DFT results

ordered Bi2S1.5Te1.5 in Cm, no. 8, nanosheet, 1 monolayer | DFT-LDA | calculated electronic band gap 0.97 eV [observed: bulk Bi2S1.5Te1.5 (alloy, R-3m): band gap 0.2 eV (ARPES at 10-80 K)]
ordered HgS0.125Se0.125Te0.75 in Pmm2, no. 25 | r2SCAN meta-GGA | calculated electronic band gap 0.00 eV
3C-SiC in F-43m | HSE06@PBE | calculated electronic band gap 2.26 eV [observed: band gap 2.39 eV (cubic, 300 K)]
ordered PbS0.5Se0.5(110) surface in P4mm, no. 99, film 15.3 angstroms in thickness | HSE06@PBE | calculated electronic band gap 1.18 eV [observed: bulk PbS0.5Se0.5 (alloy, Fm-3m): band gap 0.33 eV (300 K)]
In2AlNP2(11-20) surface in P3m1, no. 156, film 3.8 angstroms in thickness | DFT (PBEsol) | calculated electronic band gap 1.83 eV
Y2HfGeO7 in Cm, (010) surface, 9.3 Å film | DFT (PBE) | calculated electronic band gap 3.73 eV
WSSe in P-3m1, no. 164 | PW91 | calculated electronic band gap 0.73 eV [observed: WSSe (P3m1): optical gap 1.89 eV (film, 1 layer, 4 K, reflectance contrast and photoluminescence)]
ordered In0.5Ga0.5AlO3 in R3, no. 146 | GW (G₀W₀@PBE) | calculated electronic band gap 5.18 eV
ordered SrHf0.5Zr0.5O3 in P4/mmm, no. 123 | DFT-LDA | calculated electronic band gap 3.43 eV
zinc-blende SnC in F-43m | HSE06@PBE | calculated electronic band gap 1.47 eV
rutile MgF2(001) surface in P4_2/mnm, no. 136, film 7.5 angstroms in thickness | r2SCAN+D3(BJ) | calculated electronic band gap 6.90 eV [observed: bulk MgF2 (P42/mnm): band gap 12.4 eV (reflectance)]
MgSnIBr5, nanosheet | HSE06 hybrid DFT | calculated electronic band gap 2.59 eV